* In2MgGeN4 [I-42m, No. 121]: WC theoretical band gap 0.82 eV
* β-cristobalite AlPO4 [F-43m]: SCAN theoretical band gap 5.99 eV; vs measured: AlPO4 (phase not stated): optical gap = 8.1 eV
* Mo5Nb2Ta [I4/mmm, No. 139], -1.5% biaxial strain in the (001) plane: r2SCAN+SOC theoretical band gap 0.00 eV
* FrRb2Ag3P2 [R-3m]: rev-vdW-DF2 theoretical band gap 1.32 eV
* copper germanium sulfide [Imm2, No. 44], -1.5% uniaxial strain along [010]: TM theoretical band gap 0.00 eV; vs measured: unstrained Cu2GeS3 (Cc): band gap = 1.59 eV (exciton photoluminescence)
* SnNbS2Se2 [P-6m2, No. 187], at 1 GPa: TPSS theoretical band gap 0.00 eV
* silver aluminum sulfide [P6_3/mmc, No. 194]: DSH theoretical band gap 3.01 eV; vs measured: AgAlS2 (chalcopyrite, I-42d): band gap = 3.13 eV
* anatase titanium dioxide, +1.5% shear strain between [001] and [100]: GFN1-xTB (tight binding) theoretical band gap 1.73 eV; vs measured: unstrained TiO2 (anatase, I41/amd): band gap = 3.18 eV
* Mg3BeTe3S [Cm, No. 8]: HSE theoretical band gap 2.86 eV
* Cs2HfF6 [P-3m1]: r²SCAN theoretical band gap 8.27 eV
* Ga3Cd3As3SeS2 [Cm, No. 8]: PBE0 theoretical band gap 1.93 eV
* Cu2BaGeS3Se [P1, No. 1], -2% biaxial strain in the (100) plane: vdW-DF-cx theoretical band gap 0.90 eV
* MoLaN3 [Pmc2_1, No. 26], +1.6% uniaxial strain along [010], other dimensions held: HSE theoretical band gap 1.64 eV
* ZnNaSH [R-3m, No. 166]: DSH theoretical band gap 5.10 eV
* indium sulfide [Imm2, No. 44]: WC theoretical band gap 0.73 eV; vs measured: In2S3 (beta, tetragonal, I41/amd): band gap = 2.0 eV (single crystal, optical absorption)
* ZnLa2Ca [P4mm, No. 99]: HISS theoretical band gap 0.00 eV
* In2Zn2CoPdTi2 [P-4m2, No. 115]: PBEsol+SOC theoretical band gap 0.00 eV
* Cd2CaCs2S4 [C2/m, No. 12], on the lattice of Cs2CaCd2Se4: B1WC theoretical band gap 2.78 eV
* Zn2Ag3Ca [Cmmm, No. 65]: HSE theoretical band gap 0.00 eV
* silver antimony sulfide [Pnma, No. 62]: HSE06+D3(BJ) theoretical band gap 2.12 eV; vs measured: AgSbS2 (miargyrite, monoclinic, Cc): band gap = 1.72 eV (powder, diffuse reflectance spectroscopy)
* CuPdV2S4 [P-3m1, No. 164]: DFT-LDA theoretical band gap 0.00 eV
* RbAsTe2 [R3m, No. 160]: DD-r2SCANH theoretical band gap 1.13 eV
* lead telluride [P6_3/mmc, No. 194], -1.6% uniaxial strain along [11-20]: MS2 theoretical band gap 0.00 eV; vs measured: unstrained PbTe (rock-salt, Fm-3m): band gap = 0.3 eV
* LaFBr2 [P6_3/mmc, No. 194]: HSE06+D3 theoretical band gap 5.11 eV